Q: What does PBE+D3 give for tetragonal spinel Mn$_{3}$O$_{4}$ (remark: D3 may have made this false)?
A: The E$_{form}$ is -1.66 eV atom⁻¹.
Measurements on Mn3O4 (I41/amd) find a formation enthalpy of -1387.8 kJ/mol, or -2.0548 eV/atom (298 K).

Task: estimate the PBE0 result for BaNd2ZnO5 (I4/mcm).
Answer: E$_{form}$ -2.89 eV atom⁻¹

Task: estimate the HSE06+D3 result for LaVO4 (P21/c).
Answer: E$_{form}$ -3.12 eV atom⁻¹

Q: What does GGA-PBEsol give for B2 TiCo (Pm$\bar{3}$m, no. 221)?
A: The E$_{form}$ is -0.40 eV atom⁻¹.
In the lab, it shows a formation enthalpy of -82.6 kJ/mol (298 K, direct synthesis calorimetry).

Task: estimate the HSE result for antifluorite K$_{2}$O.
Answer: E$_{form}$ -0.97 eV atom⁻¹
Experiment gives it a formation enthalpy of -363.3 kJ/mol (298 K, Kubaschewski thermochemical tables).

Q: What does r²SCAN give for Ag$_{2}$Nb(S$_{2}$)(P$_{2}$S$_{6}$) (Pnma, no. 62)?
A: The E$_{form}$ is -0.49 eV atom⁻¹.

Task: estimate the DFT-LDA result for EuMnO3 (Pnma).
Answer: E$_{form}$ -2.75 eV atom⁻¹

Q: What does HSE06+D3 give for potassium telluride (K$_{2}$Te) (Fm$\bar{3}$m, no. 225)?
A: The E$_{form}$ is -1.15 eV atom⁻¹.

Task: estimate the rev-vdW-DF2 result for B2 ScPt (Pm-3m).
Answer: E$_{form}$ -1.26 eV atom⁻¹
In the lab, it shows a formation enthalpy of -209.6 kJ/mol.

Task: estimate the HSE06+D3 result for terbium iron garnet (Tb$_{3}$Fe$_{5}$O$_{12}$).
Answer: E$_{form}$ -2.57 eV atom⁻¹

Task: estimate the RPBE result for ottemannite Sn$_{2}$S$_{3}$ (remark: it relaxed far from the starting structure).
Answer: E$_{form}$ -0.37 eV atom⁻¹
In experiments on it, the formation enthalpy is -263.6 kJ/mol (orthorhombic, 298 K).

Task: estimate the MACE-MPA-0 (a learned potential that was trained on PBE), at its own relaxed structure and not DFT's result for Mg2Si (Fm-3m).
Answer: E$_{form}$ -0.11 eV atom⁻¹
In experiments on it, the formation enthalpy is -67 kJ/mol.

Task: estimate the BEEF-vdW result for rhombohedral perovskite LaAlO$_{3}$.
Answer: E$_{form}$ -3.33 eV atom⁻¹
As measured, it has a formation enthalpy of -3.7185 eV/atom (298 K).

Task: estimate the HSE result for tetragonal LaOCl (P4/nmm, no. 129).
Answer: E$_{form}$ -3.33 eV atom⁻¹
In experiments on it, the formation enthalpy is -243.9 kcal/mol (298 K).

Q: What does r²SCAN give for orthorhombic PdSe2 (Pbca)?
A: The E$_{form}$ is -0.33 eV atom⁻¹.

Task: estimate the HSE result for niobium iodide (NbI$_{5}$) (P$\bar{1}$, no. 2).
Answer: E$_{form}$ -0.52 eV atom⁻¹
When NbI5 (phase not stated) is measured, the formation enthalpy is -268.6 kJ/mol, or -0.464 eV/atom (298 K).